{"formula": "Ba2AlNbO6", "sg": "Fm-3m", "case": "at 3 GPa", "xc": "MS2", "calculated Eg^dir [eV]": 3.319}
{"formula": "Bi4SeTe5", "sg": "R-3m", "case": "-1.6% uniaxial strain along [1-100]", "xc": "HSE06 hybrid DFT", "calculated Eg^dir [eV]": 0.732}
{"formula": "In2Sc2Y3N7", "sg": "R-3m", "xc": "PBE0", "calculated Eg^dir [eV]": 2.890}
{"formula": "K2AgOBr", "sg": "P4/mmm", "case": "on the lattice of K2NaOBr", "xc": "r2SCAN meta-GGA", "calculated Eg^dir [eV]": 1.739}
{"formula": "F", "sg": "R-3m", "xc": "HSE06+D3", "remark": "doubtful: two programs disagree under rVV10", "calculated Eg^dir [eV]": 6.071}
{"formula": "Sn3GeS2Se6", "sg": "P3m1", "case": "+2.4% uniaxial strain along [1-100], other dimensions held", "xc": "HSE12", "calculated Eg^dir [eV]": 1.263}
{"formula": "RhAgCs2Cl6", "sg": "Fm-3m", "xc": "HSE06 hybrid DFT", "calculated Eg^dir [eV]": 2.319}
{"formula": "Sb2AsS2", "sg": "C2/m", "xc": "rVV10", "calculated Eg^dir [eV]": 0.269}
{"formula": "GaAlAsSb", "sg": "Pmm2", "case": "at 1.5 GPa", "xc": "r2SCAN meta-GGA", "calculated Eg^dir [eV]": 0.718}
{"formula": "scheelite-type SrMoO4", "sg": "I41/a", "case": "+0.75% biaxial strain in the (001) plane", "xc": "sX-LDA", "calculated Eg^dir [eV]": 5.037}
{"formula": "Si2N2O", "sg": "Cmc21", "case": "-1.5% uniaxial strain along [001], other dimensions held", "xc": "HSE06 hybrid DFT", "calculated Eg^dir [eV]": 6.699}
{"formula": "MgCd2ZnS4", "sg": "R3m", "xc": "HSE06 hybrid DFT", "calculated Eg^dir [eV]": 2.540}
{"formula": "PbBe2SiP4", "sg": "I-4", "xc": "HSE06 hybrid DFT", "calculated Eg^dir [eV]": 1.384}
{"formula": "ramsdellite-type TiO2", "case": "at 10 GPa", "xc": "HISS", "calculated Eg^dir [eV]": 5.226, "experimental value": "TiO2 (anatase, I41/amd) at ambient pressure: smallest direct gap = 3.98 eV (experiment quoted from earlier work)"}
{"formula": "SiSSe", "sg": "I212121", "xc": "PBEsol+D3", "calculated Eg^dir [eV]": 2.526}
{"formula": "Zn2BeSe3", "sg": "Imm2", "xc": "r²SCAN+D3(BJ)-ATM", "calculated Eg^dir [eV]": 2.649}